First-principles data

We ran AM05 on Sr3Hf2SnO9 (P4/mmm, no. 123) (remark: doubtful: it includes the strain energy of another functional's geometry) and found that its energy of formation is -3.12 eV/atom.
When Al3PAs2 (Imm2, no. 44) is calculated with PET-OMAD-S (machine-learned potential), the volume is 22.0 Å³/atom.
When Fe2Co3PtNi2 (Pmmm) (-3% biaxial strain in the (001) plane) is calculated with r2SCAN, the net moment is 1.60 μB/atom.
We ran PBE+D3(BJ) on Ca2Hg3Sn (R-3m) and found that its volume is 25.9 Å³/atom.
When AlB2-type niobium diboride (P6/mmm, no. 191) (under biaxial strain of -2.4% in the (0001) plane) is calculated with optB88-vdW, the volume is 9.2 Å³/atom.
When Hf2TiS6 (C2/m, no. 12) (under biaxial strain of +2% in the (001) plane) is calculated with PBE+D3(BJ) (remark: doubtful), the mean electron mass is 0.77 m_e.
When LaNiAl3 (I4mm, no. 107) is calculated with PBE, the volume is 19.4 Å³/atom.
As measured, Si0.75Ge0.25 (diamond-type random alloy, Fd-3m) has a highest zone-centre phonon of 502 cm⁻¹ (film, 300 K, Raman scattering). When GeSi3 (R3m) (at 0.5 GPa) is calculated with PBE (remark: without LO-TO splitting), the top optical phonon is 485 cm-1.
When WZr3Te8 (P-6m2, no. 187) is calculated with rVV10, the energy of formation is -0.50 eV/atom.
When W3Ag (P2/m) is calculated with EAM (force field), the volume is 16.7 Å³/atom.
When Al6NP2As3 (P3m1, no. 156) is calculated with r2SCAN, the volume is 19.8 Å³/atom.
We ran PBE on BiIn2GaO6 (R3) and found that its energy of formation is -1.44 eV/atom.
Measurements on MgTe (P63mc) find a band gap of 3.49 eV (β, wurtzite, direct). When wurtzite magnesium telluride is calculated with PBEsol+D3, the calculated smallest direct gap is 2.576 eV.
We ran rVV10 on PbCdPF (P4/nmm, no. 129) and found that its shear modulus (Hill average) is 14.20 GPa, its Young's modulus (Hill average) is 39.25 GPa, its elastic constant C11 is 105.6 GPa, its elastic constant C12 is 36.16 GPa and its elastic constant C13 is 39.84 GPa.
When tin carbide (P6_3/mmc, no. 194) is calculated with WC, the calculated band gap is 0.00 eV.
When HfWN2 (P-3m1, no. 164) is calculated with SevenNet-l3i5 (machine-learned potential), the volume is 11.3 Å³/atom.